DFT results

compound & symmetry & system & measured & method & result \\
\hline
AgMnSc$_2$ & P4/mmm & - & - & PBEsol & magnetization M 0.23 μB/atom \\
MoPO5 & C2/c & pressure: 8 GPa & MoPO5 (Cc) at ambient pressure: volume 12.23 Å³/atom (300 K, diffraction) & r²SCAN & V/N 11.1 A^3/atom \\
Rh$_5$Cr & P4/mmm & under uniaxial strain of +2.4% in the [100] direction, other dimensions fixed & - & PET-OMat-S (machine-learned potential) & strain energy 10.21 meV per atom; uniaxial stress σ (positive in tension) 9.622 GPa \\
Ir8Ni3 & C2/m & +1.5% uniaxial strain along [001] & - & r²SCAN & longest Ni–X distance (X = first-shell neighbor) 2.728 Å; average transverse strain -0.491 % \\